Computed values

1. GaSb: r²SCAN+D4 volume 28.4 Å³ per atom
2. MoNbS4 (#38): GFN1-xTB (tight binding) (remark: doubtful: it relaxed to a cell whose proportions differ from the given one's by over 8%) lowest optical phonon at the zone centre (negative if imaginary) 118.2 cm⁻¹
3. Ga3Fe2Ti3 (#189): vdW-DF2 (remark: doubtful: it includes the strain energy of another functional's geometry) formation energy -0.16 eV per atom
4. HgCu2GeS3Te (#8): HSE12s (remark: doubtful) hole mass (harmonic mean over directions) 0.366 m_e
5. GeGaAsTe (#156): r²SCAN+D3(BJ) density 5.348 g/cm³, mean distance to the nearest neighbour 2.492 Å, lattice constant a 3.931 Å, lattice constant c 8.002 Å, mean distance from the Te site to its 3 nearest neighbours 2.617 Å
6. SnPdYLi (#216): BEEF-vdW volume 19.4 Å³ per atom
7. NbTiSe4 (#164): rVV10 formation energy -0.93 eV per atom
8. VCs2I3F (#71), +1% strain applied along the [010] axis: PBEsol lowest optical phonon at the zone centre (negative if imaginary) 25.37 cm⁻¹
9. AuYSr2O6 (#225): MACE-MPA-0 (machine-learned potential) volume 14.5 Å³ per atom
10. FeBi3O (#221): TPSS (remark: not the ground state) volume 23.0 Å³ per atom
11. Sb4AlN5 (#119): PET-MAD-S 1.6 (machine-learned potential) formation energy 0.43 eV per atom
12. MgCaSr2O4 (#65): RPA@r²SCAN (remark: doubtful: the cell and its end members may not have kept one structure) energy of mixing from Ca3MgO4 and Sr3MgO4 in the Cmmm structure 60.29 meV/atom
13. Mg4RbP2As (#123): PBEsol formation energy -0.63 eV per atom
14. SrN2 (#139): vdW-DF-C09 volume 14.7 Å³ per atom
15. SrCuAl3 (Fmm2): r2SCAN volume 20.2 Å³ per atom
16. Ba2TiTaO6 (P4/mmm): HSE06 density of states within about 0.2 eV of the Fermi level 0.201 states/eV per atom
17. RhCu2Ir2 (#12): r2SCAN density 15.41 g/cm³, mean distance to the nearest neighbour 2.613 Å, lattice constant a 4.647 Å, lattice constant b 2.683 Å, lattice constant c 10.73 Å, β of the conventional cell 98.31 °
18. TlOCl (Pmmn): rev-vdW-DF2 lowest optical phonon at the zone centre (negative if imaginary) 51.37 cm⁻¹, mean lattice thermal conductivity at 300 K 3.099 W/(m K), mean lattice thermal conductivity at 300 K with a single isotope of each element 3.111 W/(m K)
19. Bi3SbO2S4 (#8): HSE06 calculated band gap 1.98 eV
20. Cu2ZnI2Cl2 (Cmm2): r2SCAN static dielectric constant 6.6
21. VCa2O3 (#71), +0.8% strain applied along the [010] axis: PBEsol magnetic moment 0.00 μB per atom
22. FeTiNb (#74): PBEsol magnetic moment 0.14 μB per atom
23. Ti2NbV2Fe (C2/m), -1.5% biaxial strain in the (100) plane: r²SCAN+rVV10 energy relative to the unstrained cell 5.901 meV/atom, mean in-plane stress, positive in tension -4.184 GPa
24. WIn6O12 (#148), (0001) in-plane biaxial strain of +3%: PET-OMAD-S+D3(BJ) (machine-learned potential) volume 12.6 Å³ per atom; vs measured: unstrained WIn6O12 (R-3): volume = 12.19 Å³/atom (diffraction)
25. ZrBa2GeO6 (#225), cell parameters taken from Ba2ZrSnO6: HSE06 calculated band gap 4.51 eV
26. Ba2Au2CoO2Se2 (I4/mmm), on the lattice of Ba2Ag2CoO2Se2: HSE06 largest spin moment on one atom 2.717 μB
27. Pd3Ti2Mg (#123): HSE06 formation energy -0.65 eV per atom
28. ordered Hg0.5Cd0.5Se (#8): Stillinger-Weber (force field) volume 27.9 Å³ per atom
29. SnInNaO4 (#82): r2SCAN volume 18.1 Å³ per atom
30. SnHg2GeAsP3 (#1): HSE06 hole mass (harmonic mean over directions) 0.076 m_e, energy of mixing from Hg2SnGeP4 and Hg2SnGeAs4 in the I-4 structure 3.276 meV/atom
31. GaAlIn2Se4 (#121): r2SCAN density 5.113 g/cm³, mean distance to the nearest neighbour 2.596 Å, lattice constant a 8.149 Å, lattice constant c 6.283 Å, mean distance from the Se site to its 2 nearest neighbours 2.421 Å
32. antifluorite Rb2O (Fm-3m): PBEsol volume 25.1 Å³ per atom; vs measured: volume = 25.52 Å³/atom (diffraction)